r2SCAN+D3 gives Nb2Sb3S4 in P2_1/m, #11 a volume per atom of 22 A^3/atom.

HSE06 predicts that LiAl7O2N6 in P-3m1, #164 has a calculated lowest direct bandgap of 2.86 eV.

r2SCAN+rVV10 predicts that the (110) surface plane of Al12C5S8 in I-4, #82 (alternative termination) has a surface energy of 1.6 J/m².

r2SCAN predicts that HfTi2Hg4 in I4/mmm has a volume per atom of 20 A^3/atom.

r2SCAN predicts that CaMg9Si10As20 in C2, #5 has a mass per unit volume of 3.57 g/cm^3, an energy above the convex hull of competing phases of 26 meV/atom and an atomisation energy per atom of 3.47 eV per atom.

r2SCAN predicts that Hf3AlC2 in P-3m1 has a shear modulus μ of 132 GPa and an E-modulus of 315 GPa.

r2SCAN gives CuVMo3S8 in Pnma, #62 a heat of formation of -0.9 eV per atom.

r2SCAN gives SrGd2HfO6 in Cmc21 a maximum on-site magnetic moment of 6.81 Bohr magnetons, a Js of 0.00 T and an energy advantage of parallel spin alignment over the best alternative arrangement of -1 meV per magnetic atom.

r2SCAN predicts that a neutral oxygen-site vacancy in Tl4Ru4O13 in F-43m, #216 (O-rich growth conditions) has a ΔEf of 1.0 eV.

HSE06 gives LaV3O9 in C222_1, #20 a calculated lowest direct bandgap of 4.27 eV and a calculated E_gap with SO coupling of 4.13 eV.

When Li2PdAl (F-43m) is measured, the volume is 13.72 Å³/atom (diffraction). r2SCAN gives Li2PdAl in P42/mmc a volume per atom of 14 A^3/atom.

r2SCAN predicts that Hf2Pd2In in P4_2/mnm, #136 (without spin polarization) has a calculated E_gap of 0.0 eV.

r2SCAN+rVV10 gives AsS3 in C2, #5 a magnetic moment per atom of 0.0 Bohr magnetons per atom.

r2SCAN gives Ho5Tm3Os2Al2 in F-43m a shear modulus μ of 25 GPa and an E-modulus of 67 GPa.

r2SCAN gives FeCo2NiPt2 in Cmmm, #65 a compression modulus of 214 GPa.

r2SCAN predicts that the (10-11) surface of YCo4B in P6/mmm has a surface energy of 2.2 J/m².

r2SCAN gives Zr3Co4Ge4 in Immm a calculated E_gap of 0.0 eV.

r2SCAN+rVV10 gives LiTeO2Br in P2_1/m, #11 a volume per atom of 17 A^3/atom.

r2SCAN predicts that Sc4Hf4C7 in P2/m has a shear modulus μ of 123 GPa and an E-modulus of 298 GPa.

r2SCAN predicts that SrRu2As2 in I4/mmm, #139 has a mass per unit volume of 7.34 g/cm^3, an energy above the convex hull of competing phases of -117 meV/atom, an atomisation energy per atom of 4.79 eV per atom and a total DOS at the Fermi energy of 0.33 per eV per atom.

r2SCAN gives the (10-11) surface of La6Rh5 in P-31c a surface energy of 1.0 J/m².

the study of a defect (r2SCAN+rVV10, along one configuration coordinate) predicts that Sb on Te's site in CdBeTe2 in Pna21 has a width of the acceptor-related luminescence band at room temperature of 0.27 eV and a defect Huang-Rhys factor S of 8.2.

r2SCAN predicts that the (110) surface of Pb2ZrTiO6 in I4mm has a surface energy of 0.9 J/m².

r2SCAN+rVV10 predicts that Sc7PbB12Bi in P3m1, #156 (remark: the magnetic order is undecided) has a magnetic moment per atom of 0.0 Bohr magnetons per atom.